Simulation summary

We ran PBEsol+D3(BJ) on CaSnBi2 [P4/mmm] (remark: doubtful) and found that its ⟨v_F⟩ is 7.768 10⁵ m/s.

We ran PBE+D3(BJ) on Br2LaZr [R3m, rhombohedral] and found that its ⟨v_F⟩ is 1.004 10⁵ m/s.

When HfN2V [P-6m2, hexagonal] is calculated with DFT-PBEsol (remark: doubtful), the ⟨v_F⟩ is 3.459 10⁵ m/s.

We ran PW91 on L12 Ni3Ge [Pm-3m] and found that its ⟨v_F⟩ is 1.583 10⁵ m/s, its G_VRH is 82.64 GPa, its E_Hill is 216.3 GPa, its elastic stiffness constant C11 is 270.1 GPa, its elastic stiffness constant C12 is 147.1 GPa and its elastic stiffness constant C44 is 100.7 GPa. Measurements on Ni3Ge (Pm-3m) find a C11 of 263 GPa (L12), a C12 of 143 GPa (single crystal) and a C44 of 103 GPa (single crystal).

We ran DFT (LDA) on full-Heusler AlCo2Fe and found that its ⟨v_F⟩ is 5.881 10⁵ m/s and its largest atomic spin magnetic moment is 2.838 Bohr magnetons. In the lab, CoFe0.5Al0.5 (Pm-3m) shows an ordered moment of 2.68 μB (film, 10 nm, for Fe, 300 K, XMCD sum rules).

We ran DFT-PBE on FeGa2Pt [P4/mmm, tetragonal] and found that its ⟨v_F⟩ is 4.984 10⁵ m/s.

When TlGaBi2 [P-4m2] (on the lattice of InGaBi2) is calculated with DFT-PBE, the ⟨v_F⟩ is 6.494 10⁵ m/s.

We ran DFT (LDA) on NiCu3 [Pmmm] and found that its ⟨v_F⟩ is 5.024 10⁵ m/s.

When L11 CuNi [R-3m, rhombohedral] is calculated with DFT (LDA), the ⟨v_F⟩ is 3.653 10⁵ m/s.

We ran rSCAN on MnTe [P63/mmc, hexagonal] (at 6 GPa) and found that its ⟨v_F⟩ is 3.756 10⁵ m/s and its largest atomic spin magnetic moment is 3.670 Bohr magnetons. As measured, MnTe (NiAs type, P63/mmc) at ambient pressure has an ordered moment of 5 μB (for Mn).

When N2NbV [P3m1, trigonal] (uniaxially strained by +2% along [1-100]) is calculated with DFT-PBE, the ⟨v_F⟩ is 2.622 10⁵ m/s, the elastic strain energy is 1.711 meV per atom and the uniaxial stress (+ tensile, − compressive) is 2.592 GPa.

We ran WC on B2 IrAl [Pm-3m] and found that its ⟨v_F⟩ is 3.909 10⁵ m/s.

We ran DFT (LDA) on rock-salt AgF (+1% (110) biaxial strain) and found that its ⟨v_F⟩ is 2.280 10⁵ m/s, its elastic strain energy is -0.338 meV per atom and its ⟨σ_∥⟩ (tension positive) is -0.277 GPa.

When BeCo2Ti [Fm-3m, cubic] is calculated with DFT-PBE, the ⟨v_F⟩ is 3.152 10⁵ m/s, the G_VRH is 104.0 GPa, the E_Hill is 264.1 GPa, the elastic stiffness constant C11 is 323.1 GPa, the elastic stiffness constant C12 is 125.5 GPa and the elastic stiffness constant C44 is 107.6 GPa.

When Co2OS [P-6m2] (at 5 GPa) is calculated with PW91, the ⟨v_F⟩ is 1.969 10⁵ m/s.

When MoN2Ti [P-3m1, trigonal] is calculated with PW91, the ⟨v_F⟩ is 3.611 10⁵ m/s.